## Ti2Co (space group I4/mmm), at 4 GPa
r²SCAN+rVV10 results
mean atomic volume: 13.9 Å³ per atom
measured: Ti2Co (Fd-3m) at ambient pressure: volume 12.70 Å³/atom (diffraction)

## Al3 In1 O8 Zn2 (space group R-3m)
r2SCAN meta-GGA results
mean atomic volume: 10.2 Å³ per atom

## As1 In6 N1 P4 (space group R3)
r²SCAN+rVV10 results
mean atomic volume: 23.8 Å³ per atom

## Al4PAs2Sb (space group P-42m), +2.4% uniaxial strain along [110]
PET-OMat-S (machine-learned potential) results
mean atomic volume: 24.7 Å³ per atom

## Al1 Cu2 W1 (space group P4/mmm)
PET-OMAD-S (machine-learned potential) results
remark: doubtful: it relaxed to a cell whose proportions differ from the given one's by over 8%
mean atomic volume: 13.2 Å³ per atom

## Nb1 Ni2 Si2 (space group I4/mmm)
HSEsol results
mean atomic volume: 12.4 Å³ per atom

## In1 Mn1 Ti2 (space group Cmmm)
HSE06 hybrid DFT results
mean atomic volume: 15.8 Å³ per atom

## S1 Te1 Ti1 (space group Cm)
r²SCAN+D3(BJ) results
mean atomic volume: 23.8 Å³ per atom